Simulation summary

[DFT (r2SCAN)] CsLiThTe3 (#63): volume = 38.6 Å^3/atom
[DFT (r2SCAN)] Nb4C3H (Pm-3m): volume = 11.0 Å^3/atom
[DFT (r2SCAN)] MgSc3O4 (#221): volume = 10.8 Å^3/atom
[DFT (r2SCAN)] RbK(IO3)2 (#160): volume = 18.3 Å^3/atom
[DFT (PBEsol)] LuRh2B2 (I4/mmm): volume = 12.3 Å^3/atom
[DFT (r2SCAN)] MgPtAl (#129): volume = 17.5 Å^3/atom
[DFT (r2SCAN)] KTh2V3O12 (#15): volume = 13.3 Å^3/atom
[DFT (r2SCAN)] LaAuCd (#189): volume = 25.2 Å^3/atom [experimental value: volume = 24.74 Å³/atom (diffraction)]